Computed values

HSE06 predicts that bismuth niobate (space group I4₁/a) has a calculated minimum direct energy gap of 4.19 eV. Measurements on BiNbO4 (P-1) find a band gap of 3.36 eV (powder, diffuse reflectance). r2SCAN predicts that Tl₂CdF₄ (space group Pbam) has a formation energy from the elements of -2.1 eV atom⁻¹. r²SCAN+U predicts that Sr₂BiFeO₆ (space group Fm-3m) has a formation energy from the elements of -2.2 eV atom⁻¹. r2SCAN gives BaTaPN4 (space group I-4) a volume per atom of 18 Å3/atom. r2SCAN gives Hf5NiSb2 (space group I4/mcm) a volume per atom of 20 Å3/atom. r2SCAN gives Eu₆PbSnO₂ (space group Fm-3m) a calculated electronic band gap of 0.0 eV. HSEsol gives MgTe2O5 (space group Pbcn) a calculated minimum direct energy gap of 3.29 eV, a calculated band-gap energy (incl. SOC) of 3.25 eV, a mass per unit volume of 5.27 g cm⁻³ and an energy above the convex hull of competing phases of 14 meV/atom. r²SCAN+U predicts that NiMn2F6 (space group C2/m) has a magnetic moment of 0.0 Bohr magnetons per atom.